Simulation summary

- Ag2 Si1 Sr1 Te4 in I222: TASK mean electron effective mass 0.36 electron masses
- BN (boron nitride) in P6$_{3}$/mmc, initialized in the NiAs-type phase: HSE06 computed band gap 2.62 eV [observed: BN (phase not stated): band gap 6.4 eV (300 K, indirect)]
- Fe5 Mn1 in F$\bar{4}$3m, under 5 GPa: OFR2 net magnetic moment 2.38 μB per atom
- Al1 Pt3 in Fm$\bar{3}$m: optPBE-vdW density of states within about 0.2 eV of the Fermi level 0.588 states/eV per atom, mean Fermi velocity 4.274 10⁵ m/s
- YZrF6 in Fm-3m, +1.5% uniaxial strain along [110], other dimensions held: r²SCAN+rVV10 computed band gap 0.00 eV
- WGe2 in I4/mmm, +2% biaxial strain in the (001) plane: LDA density of states within about 0.2 eV of the Fermi level 0.258 states/eV per atom, mean Fermi velocity 4.304 10⁵ m/s, energy relative to the unstrained cell 15.28 meV/atom, mean in-plane stress, positive in tension 8.267 GPa
- Ba3CaFeRuO9 in P3m1: r2SCAN highest zone-centre vibration of the computed cell 764.9 cm⁻¹, largest spin moment on one atom 2.385 μB
- Ca1 Mo2 O8 Sr1 in I$\bar{4}$: PET-OMat-S (machine-learned potential) bulk modulus 68 GPa
- NaAu3TiS4 in P-43m: PBEsol (remark: doubtful) static dielectric constant 10.3
- Cr5 Ga2 Hf1 in P$\bar{4}$m2: LDA density of states within about 0.2 eV of the Fermi level 0.832 states/eV per atom
- Al1 Mn4 Nb1 in F$\bar{4}$3m: LDA+SOC net magnetic moment 0.62 μB per atom
- K2 Nb1 O6 Ru1 in Fm$\bar{3}$m: PBEsol volume 12.0 Å³ per atom
- Bi2 Ca1 O6 in P$\bar{3}$1m, -0.5% (0001) biaxial strain: HSE06 strain normal to the (0001) plane 0.555 %
- W2IrCu in I4/mmm: r2SCAN (remark: without LO-TO splitting) highest zone-center phonon frequency 217 cm⁻¹
- ZrTiW4Mo6 in C2/m: r2SCAN volume 16.1 Å³ per atom
- Fe1 Ga5 La1 in P4/mmm, constrained to the ScFeGa$_{5}$ lattice: r2SCAN lowest optical phonon at the zone centre (negative if imaginary) 80.22 cm⁻¹
- Cu5 Sn1 in R32: HSE06 (remark: without LO-TO splitting) highest zone-center phonon frequency 218 cm⁻¹
- Mo3C2P in R32: r2SCAN volume 11.8 Å³ per atom
- TiO2 in C2/m, on the lattice of HfO2: PBEsol computed band gap 2.00 eV [observed: unstrained TiO2 (anatase, I41/amd): band gap 3.2 eV]
- InAlP2 in P-4m2, at 1.5 GPa: r2SCAN (remark: without LO-TO splitting) highest zone-center phonon frequency 438 cm⁻¹
- La1 P1 Pt1 in P6$_{3}$/mmc: r2SCAN resistivity times mean free path, ρλ (along c) 61.92 10⁻¹⁶ Ω m²
- Au1 Ca1 Si1 in P4/nmm: r2SCAN resistivity from phonons at 300 K (in the basal plane) 46.63 μΩ cm, resistivity from phonons at 300 K (along c) 111.9 μΩ cm, electron-phonon coupling constant λ 0.684, electrons' mean free path at 300 K 3.243 nm
- Ca1 Sr1 Zn1 in P4/nmm: AM05 density of states within about 0.2 eV of the Fermi level 1.149 states/eV per atom
- IrAlO4 in Cmmm: PBEsol formation energy -1.73 eV per atom